Simulation summary

* TiFe2Al (space group P4/mmm): r²SCAN cell volume per atom 12.2 A^3/atom
* YSH (space group P-6m2): r²SCAN cell volume per atom 15.2 A^3/atom
* HfCo2Ga (space group Pm-3m): LDA (remark: doubtful) cell volume per atom 12.9 A^3/atom
* CdHg3S4 (space group P-43m): TM cell volume per atom 25.8 A^3/atom
* Ba2PdNiSb2 (space group P-6m2): GAM cell volume per atom 31.2 A^3/atom
* NbCo2 (space group P6_3/mmc): MACE-MPA-0 (machine-learned potential) cell volume per atom 12.8 A^3/atom [experiment: NbCo2 (Fd-3m): volume 12.95 Å³/atom (diffraction)]
* Gd3TiO (space group P-4m2): r²SCAN (remark: doubtful) cell volume per atom 22.8 A^3/atom
* NaLi2Ba3SbBi2 (space group Ima2): SevenNet-l3i5 (machine-learned potential) cell volume per atom 34.9 A^3/atom
* TiTa2Mo6 (space group P-31m): GGA-PBEsol cell volume per atom 15.8 A^3/atom
* AgFeBr2I2 (space group C2): r²SCAN cell volume per atom 36.8 A^3/atom
* Hf4MnPd3 (space group P4/mmm): GGA-PBEsol cell volume per atom 17.0 A^3/atom
* thortveitite-type indium disilicate, under uniaxial strain of +1.6% in the [001] direction: HSE cell volume per atom 12.1 A^3/atom [experiment: unstrained In2Si2O7 (C2/m): volume 11.89 Å³/atom (300 K, diffraction)]